Ba4C7 (I-42d, No. 122)
functional: r2SCAN+rVV10
ΔHf: -0.1 eV atom⁻¹

La3MgAl8 (P-4m2, No. 115)
functional: r2SCAN
ΔHf: -0.4 eV atom⁻¹

Ba3Pt7Au8 (P-62m, No. 189)
functional: r2SCAN
ΔHf: -0.6 eV atom⁻¹

Cd2InSbO6 (R3)
functional: r2SCAN
ΔHf: -1.6 eV atom⁻¹

CuNb2O6 (copper niobate) (Immm, No. 71)
functional: r2SCAN+U
ΔHf: -2.5 eV atom⁻¹

CsZr2N3 (P-6m2, No. 187)
functional: r2SCAN
ΔHf: -1.3 eV atom⁻¹

Zn2Al4Cr3Te12 (C2/m, No. 12)
functional: r2SCAN+rVV10
ΔHf: -0.5 eV atom⁻¹

AgCuCdGeS4 (I-4, No. 82)
functional: HSE06+D3
ΔHf: -0.5 eV atom⁻¹

Na2Si5O11 (Cmc21, No. 36)
functional: r2SCAN
ΔHf: -2.9 eV atom⁻¹

AuCu3-type GdSn3
functional: r2SCAN
ΔHf: -0.4 eV atom⁻¹
measured: formation enthalpy = -49.65 kcal/mol (AuCu3 type)

TaVO5 (P2/c, No. 13)
functional: r2SCAN+U+rVV10
ΔHf: -2.7 eV atom⁻¹

Li8PbCd3Sn4S15 (Pm, No. 6)
functional: r2SCAN
ΔHf: -1.0 eV atom⁻¹

TmCu3I6 (P-31m, No. 162)
functional: r2SCANh
ΔHf: -0.8 eV atom⁻¹

Mg3Pt (Pm-3m, No. 221)
functional: r2SCAN
ΔHf: -0.5 eV atom⁻¹
measured: Mg3Pt (P63cm): formation enthalpy = -215.6 kJ/mol (powder, 298 K, solution calorimetry)

Ni8OSe15 (Cm, No. 8)
functional: r2SCAN
ΔHf: -0.3 eV atom⁻¹

CaNb2O4 (Pbcm, No. 57)
functional: r2SCAN
ΔHf: -2.9 eV atom⁻¹